* ThI₃F [C2/m]: rev-vdW-DF2 computed smallest direct gap 1.99 eV
* calcium carbonate [P2₁2₁2₁]: r²SCAN ion-clamped dielectric constant (r²SCAN) 2.64 [experiment: CaCO3 (R-3c): electronic permittivity 2.17 (along c, infrared reflectance)]